Calculated properties

Sr2AgAuPSb (Cm, No. 8); PBEsol; formation energy: -0.80 eV per atom
lithium nickelate (LiNiO2) (P2_1/c, No. 14); BEEF-vdW; formation energy: -1.34 eV per atom [observed: LiNiO2 (R-3m): formation enthalpy -593.2 kJ/mol (powder, 298 K, high-temperature oxide melt drop solution calorimetry)]
CH2As4 (Pm, No. 6); LDA (remark: doubtful: it includes the strain energy of another functional's geometry); formation energy: 0.35 eV per atom
NbRuP (F-43m, No. 216); rSCAN; formation energy: -0.71 eV per atom
CuAgV2O6 (R3); r2SCAN+rVV10 (remark: doubtful: it includes the strain energy of another functional's geometry); formation energy: -1.90 eV per atom
SnGe2 (Imm2, No. 44); HSE06; formation energy: 0.04 eV per atom
ZrHf3N4 (I4/mmm, No. 139); r2SCAN+SOC; formation energy: -1.89 eV per atom
BeZn2Se2Te (P3m1); PET-OMAD-S (machine-learned potential); formation energy: -0.58 eV per atom
Ba2Ca2As2O (I4/mmm); vdW-DF-cx (remark: doubtful: it includes the strain energy of another functional's geometry); formation energy: -1.95 eV per atom
Sc2O (P6_3mc, No. 186); r2SCAN+D3(BJ); formation energy: -2.13 eV per atom
Ti2Pt3 (C2/m, No. 12); RPA@r2SCAN; formation energy: -0.93 eV per atom
wurtz-stannite AgCd2GaSe4; r2SCAN; formation energy: -0.65 eV per atom
Ag2Al2Se3Te (C2, No. 5); PET-OMAD-S (machine-learned potential); formation energy: -0.49 eV per atom
Zr3ON (R32, No. 155); r2SCAN; formation energy: -1.96 eV per atom
La3FeSb (P4mm); HSE06; formation energy: -0.28 eV per atom
Mg2SiGeAs4 (I-4, No. 82); PBEsol; formation energy: -0.26 eV per atom